First-principles data

Crystal	Space group	Case	Functional	Remark	Result	measured
lutetium uranium oxide LuUO4	P4/mmm	-	DFT (PBEsol)	the magnetic order is undecided	maximum magnetic moment on an individual atom 0.90 μ_B; saturation magnetization 0.16 T; modulus of the electron spin polarization P(EF) 100 %; lowest energy among non-FM spin configurations, referenced to FM 4 meV per magnetic atom	-
sodium calcium antimonide NaCaSb	P-62m	-	r2SCAN meta-GGA	-	heat of formation -0.96 eV/atom	-
wurtzite-stannite copper cadmium germanium sulfide	Pmn2_1	-	r2SCAN meta-GGA	-	ρ 4.62 g/cm^3; energy above the lowest-energy combination of other phases -4 meV atom⁻¹; cohesive energy 3.59 eV/atom	density = 4.6 g/cm³ (orthorhombic, calculated from X-ray cell)
Cu2S (copper(I) sulfide)	Fm-3m	NM calculation	r2SCAN meta-GGA	-	calculated band gap 0.00 eV	Cu2S (chalcocite, P21/c): band gap = 1.2 eV (direct)
cadmium gallium chloride CdGaCl4	P-1	-	HSE06 hybrid DFT	-	calculated band gap 3.71 eV	-
manganese chromium vanadium sulfide MnCr4VS8	P2/m	-	r2SCAN meta-GGA	-	net magnetic moment μ 0.00 μ_B/atom	-
Cu3PSeS3	Pmn21	gap: HSE06, wavelength: 589, thickness: 500	r2SCAN+rVV10 with independent particles and HSE06's gap, where absorption reaches 1 per μm	by direct transitions alone, 0.21 eV above the indirect gap	photon energy at which the absorption coefficient reaches 1 μm⁻¹ 2.10 eV	-
Tl2ScMoF6	Fm-3m	-	r2SCAN+U	the magnetic order is undecided	maximum magnetic moment on an individual atom 3.35 μ_B; saturation magnetization 0.00 T; lowest energy among non-FM spin configurations, referenced to FM 0.0 meV per magnetic atom	-
Ba2LuSbO6	Fm-3m	NM calculation	r2SCAN meta-GGA	-	calculated band gap 4.40 eV	-
NaCl-type lutetium bismuthide	-	-	DFT (PBE)	-	shear modulus μ 33 GPa; E 83 GPa	-
LiCuCl2	I-42d	-	DFT (PBE)	-	V/N 20.4 Å³/atom	-
CaUF6	Amm2	-	r2SCAN+U	the magnetic order is undecided	maximum magnetic moment on an individual atom 1.65 μ_B; saturation magnetization 0.23 T; lowest energy among non-FM spin configurations, referenced to FM 0.0 meV per magnetic atom	-
CuMn4AsTe3	P222_1	-	r2SCAN+rVV10	-	heat of formation -0.41 eV/atom	-
intermetallic PaRu2Tl	Fm-3m	-	r2SCAN meta-GGA	-	V/N 18.7 Å³/atom	-
rubidium thallium lead fluoride RbTlPb2F6	Pmc2_1	-	r2SCAN+rVV10	-	V/N 19.1 Å³/atom	-
magnesium cobalt boride Mg3Co5B2	Pbam	NM calculation	r2SCAN meta-GGA	-	ρ 5.85 g/cm^3; cohesive energy 4.13 eV/atom; DOS at EF 0.544 per eV per atom	-
rubidium sodium ruthenium bromide Rb2NaRuBr6	P-3m1	-	r2SCAN meta-GGA	-	net magnetic moment μ 0.00 μ_B/atom	-
cadmium arsenide CdAs	P4_2/mnm	-	r2SCAN+rVV10	-	net magnetic moment μ 0.00 μ_B/atom	-
FeGaAl	I4mm	-	r2SCAN meta-GGA	-	V/N 12.9 Å³/atom	-
intermetallic MnRh	Pnma	-	r2SCAN meta-GGA	-	net magnetic moment μ 0.00 μ_B/atom	-
strontium hafnium sulfide SrHfS4	P4_2/mmc	-	r2SCAN+rVV10	-	V/N 21.3 Å³/atom	-
copper cadmium indium selenide CuCd2InSe4	I-42m	-	HSE06 hybrid DFT	-	calculated lowest direct bandgap 1.04 eV	CuCd2InSe4 (alloy, F-43m): band gap = 1.05 eV
potassium nickel ruthenium hydride K2NiRuH6	Fm-3m	-	r2SCAN+rVV10	-	ρ 4.06 g/cm^3; cohesive energy 2.80 eV/atom	-
rubidium potassium sodium phosphide RbKNa4P2	P4/mmm	-	HSE06 hybrid DFT	-	calculated band gap 1.65 eV	-